First-principles data

According to DFT-r2SCAN, the (010) surface of BaAg2SiO4 (space group I222) has a surface energy of 0.58 J/m².
According to DFT-r2SCAN, monoclinic O6P2Tc (space group C2/c, No. 15) has a net magnetic moment μ of 0.00 Bohr magnetons per atom.
According to DFT-r2SCAN, tetragonal AsSeSi2Zr2 (space group P4/nmm, No. 129) has an elastic shear modulus of 78 GPa and a Young's modulus E of 191 GPa.
According to DFT-HSE06, orthorhombic ordered Mg0.5Zn0.5O (space group Pbam, No. 55) has a computed Eg of 3.74 eV. Experiment gives Mg0.5Zn0.5O (alloy, P63mc) a band gap of 4.5 eV (film).
According to DFT-r2SCAN, the rhombohedral copper titanium oxide Cu4Ti3O8(10-14) surface (space group R-3m, No. 166) has a surface energy of 1.17 J/m².
According to G₀W₀@r2SCAN (with r2SCAN's spin-orbit coupling added), monoclinic bismuth niobate (space group C2/c, No. 15) has a computed minimum direct band gap (G0W0+SOC) of 3.74 eV and a smallest vertical gap minus band gap by single-shot GW including spin-orbit effects of 0.08 eV.
According to DFT-HSE06, RaCu2TiS4 (space group P2221) has a computed minimum direct energy gap of 2.60 eV and a bandgap calculated with spin–orbit coupling (SOC) of 2.31 eV.
According to DFT-HSE06, NiAs-type magnesium selenide has a formation energy of -1.39 eV per atom. In experiments on MgSe (phase not stated), the formation enthalpy is -65.2 kcal/mol (298 K).
According to DFT-r2SCAN, orthorhombic intermetallic Zr15Co13Bi15 (space group Imm2, No. 44) has a net magnetic moment μ of 0.00 Bohr magnetons per atom.
According to r2SCAN, against HSE06's band edges, H(i) in orthorhombic tripotassium vanadate (space group Pnma, No. 62) has a donor level below the CBM of 1.61 eV, an acceptor ionization energy of 4.31 eV, a deepest defect energy level (above the VBM or below the CBM, whichever is closer) of 1.61 eV and a H⁺ interstitial formation energy at the top of the valence band (chemical potential from H2 gas) of -2.04 eV.
According to DFT-r2SCAN, tetragonal intermetallic Mn5Rh4Au4Sn (space group P4/nmm, No. 129) has a bulk modulus of 155 GPa.
At the DFT-r2SCAN level, tetragonal AsEuFRh (space group P4/nmm, No. 129) shows an elastic shear modulus of 44 GPa and a Young's modulus E of 112 GPa.
According to the study of a defect (r2SCAN+rVV10, against HSE06's band edges), H(i) in tetragonal sodium silver tin telluride NaAgSnTe2 (space group P4/nmm, No. 129) has a defect formation energy at mid-gap under the most favorable growth conditions of 1.62 eV.
At the HSE06+D3 level, tetragonal Cs2Li4NaSbTe2 (space group I4/mmm, No. 139) shows a computed minimum direct energy gap of 1.97 eV, a bandgap calculated with spin–orbit coupling (SOC) of 1.75 eV, a ρ of 4.40 g/cm^3 and an energy relative to competing phases of 23 meV atom⁻¹.
According to DFT-r2SCAN, Sr3Ru4O16 (space group P-4) (remark: with most of the surface rearranged) has an average surface energy γ_avg of the Wulff particle of 0.35 J/m², a dominant facet family's share of the equilibrium crystal shape (ECS) area of 53 %, a flatness of the Wulff construction of 1.45, an elongation of the equilibrium morphology of 1, a degree of sphericity of the equilibrium crystal habit of 0.90 and an energy of formation of a 5 nm nanocrystal of -1.507 eV per atom.
According to r2SCAN+rVV10, rhombohedral As2Ca3Mg2Te2 (space group R-3m, No. 166) has a ρ of 3.93 g/cm^3, an energy relative to competing phases of 5 meV atom⁻¹ and a cohesive energy (E_coh) of 3.86 eV per atom.
According to DFT-r2SCAN, the hexagonal barium bismuth ruthenium oxide Ba2BiRuO6(11-20) surface (space group P6_3/mmc, No. 194) (remark: perhaps lowered by a distortion) has a surface energy of 0.62 J/m².
According to DFT-r2SCAN, monoclinic manganese iron cobalt arsenide MnFe3CoAs4 (space group Cm, No. 8) has a cell volume per atom of 14.8 A^3/atom.
At the a search for surface states (r2SCAN+rVV10) level, MgZn2Be3Te6 (space group I-42d) (remark: may differ on a face or cut of like energy) shows a computed energy range of the band gap covered by surface states of 0.12 eV, a computed in-gap extent of occupied surface states above the bulk VBM of 0.00 eV and a computed in-gap extent of unoccupied surface states below the bulk CBM of 0.12 eV.
At the DFT-r2SCAN level, the (11-21) surface of ScRhTe (space group P63mc) (remark: may be polar) shows a surface energy of 1.11 J/m².
According to the study of a defect in HSE06 (with r2SCAN+rVV10's lattice and size correction), Si(P) in trigonal Al6AsP5 (space group P31m, No. 157) has a HSE06 donor charge transition level below the conduction band minimum of 2.45 eV, a defect acceptor charge transition level (CTL) relative to EV from the HSE06 hybrid functional of 0.65 eV and a deepest defect level from the nearest band edge (HSE06) of 0.65 eV.
At the DFT-r2SCAN level, monoclinic magnesium titanium oxide Mg17Ti7O32 (space group C2, No. 5) shows a ρ of 3.47 g/cm^3, an energy relative to competing phases of 60 meV atom⁻¹ and a cohesive energy (E_coh) of 5.76 eV per atom.
At the DFT-r2SCAN level, monoclinic titanium sulfide Ti24S25 (space group C2, No. 5) shows an elastic shear modulus of 97 GPa and a Young's modulus E of 235 GPa.
According to DFT-r2SCAN, Mg2TiSnO6 (space group R-3) has a cell volume per atom of 10.8 A^3/atom.
At the r2SCAN+rVV10 level, tetragonal CsFMg6N4Na2P6Th4 (space group I4/mmm, No. 139) shows an elastic shear modulus of 33 GPa and a Young's modulus E of 85 GPa.
According to r2SCAN+U, trigonal yttrium iron molybdenum oxide Y18FeMo5O36 (space group P-3, No. 147) has a ρ of 5.31 g/cm^3 and an energy relative to competing phases of 9 meV atom⁻¹.
According to DFT-r2SCAN, orthorhombic barium metatantalate (space group Cmcm, No. 63) has a formation energy of -3.28 eV per atom.
According to r2SCAN+rVV10, orthorhombic Ga3Ge6Hf6SiTe2 (space group Imm2, No. 44) has a ρ of 9.94 g/cm^3, an energy relative to competing phases of 30 meV atom⁻¹, a cohesive energy (E_coh) of 5.24 eV per atom and a D(EF) of 0.29 per eV per atom.
At the r2SCAN+rVV10 level, triclinic lithium bismuth sulfide LiBi4S7 (space group P1, No. 1) shows a formation energy of -0.51 eV per atom.
According to DFT-r2SCAN, orthorhombic calcium zirconium oxide CaZr2O5 (space group Cmcm, No. 63) has an ε_inf of 3.73, a min ω_opt(Γ) of 88 cm^-1 and a maximum zone-center phonon frequency with LO-TO splitting of 795 cm^-1.
According to DFT-r2SCAN, trigonal copper tantalum sulfide CuTaS2 (space group P-3m1, No. 164) has a ρ of 7.24 g/cm^3, an energy relative to competing phases of 332 meV atom⁻¹, a cohesive energy (E_coh) of 5.07 eV per atom and a D(EF) of 0.42 per eV per atom.
According to DFT-r2SCAN, GdSc3S6 (space group P63/m) has a formation energy of -2.21 eV per atom.